First-principles data

At the r2SCAN level, InSb (Cmcm) (at 2 GPa) shows a DOS near E_F (about ±0.4 eV) of 0.328 states/eV per atom.
At the DSH level, C7H6FN3O4S2 (P1) shows a calculated minimum vertical band gap of 6.541 eV.
At the HSE12 level, N (Pa-3) shows a calculated band gap of 10.03 eV. In the lab, N2 (Pa-3) shows an optical gap of 8.5 eV (film, 6 K, VUV absorption).
According to PBEsol, Na5NpO6 (C2/m) (+1.5% biaxial strain in the (100) plane) (remark: without LO-TO splitting) has a highest-frequency Γ mode without LO–TO splitting of 671 1/cm.
According to HSEsol, ZnCuPt2 (Pmmm) has a calculated band gap of 0.00 eV.
According to mBJ, SnGeO2 (Pc) has an onset of the high-absorption region (α ≥ 10/μm) of 3.361 eV, a R(589 nm) of 18.86 %, an index of refraction at 589 nm of 2.535, an absorption index k at 589 nm of 0.000, an index of refraction at 193 nm of 1.647 and an absorption index k at 193 nm of 1.160.
At the WC level, AuPTe (Cm) (remark: doubtful: the k-mesh, or the interpolation on it, may be too coarse) shows a DOS near E_F (about ±0.2 eV) of 0.310 states/eV per atom.
According to SevenNet-0 (machine-learned potential), BiZr2Y2Sb (Cmcm) has a ΔH_f of -0.69 eV atom⁻¹.
According to PBEsol, Sb2Ga2S5Se (C2) has an isotropic aggregate V_S of 1.839 km s⁻¹ and a Debye temperature from elastic constants of 211.6 K.
At the SevenNet-0 (machine-learned potential) level, TiZn2Se4 (I-42m) shows a frequency of the lowest Γ-point optical mode (negative values denote imaginary frequencies) of 52.86 1/cm.
At the PBEsol level, SrAg2SnS3Se (P1) (-0.75% uniaxial strain along [010]) shows a ΔE vs. the undeformed cell of 0.158 meV/atom and a σ_uniaxial (tensile > 0) of -0.251 GPa.
According to r2SCAN, Ta5Se4 (I4/m) has a bulk modulus B of 142 GPa.
According to HSE06, TaYN2O (Fmmm) (in the unit cell of LaTaN2O) (remark: doubtful) has a CBM effective mass of 0.38 mₑ.
At the vdW-DF3-opt2 level, Ga4In2SeS5 (Cm) shows a calculated band gap of 0.89 eV.
At the HSE06 level, TaMo2VSe8 (P3m1) (uniaxially strained by +0.75% along [11-20]) shows a calculated band gap of 0.00 eV.
At the rev-vdW-DF2 level, RuO4 (C2/c) (-3% biaxial strain in the (100) plane) (remark: doubtful) shows a harmonic average of the effective mass of holes over crystal directions of 2.432 mₑ.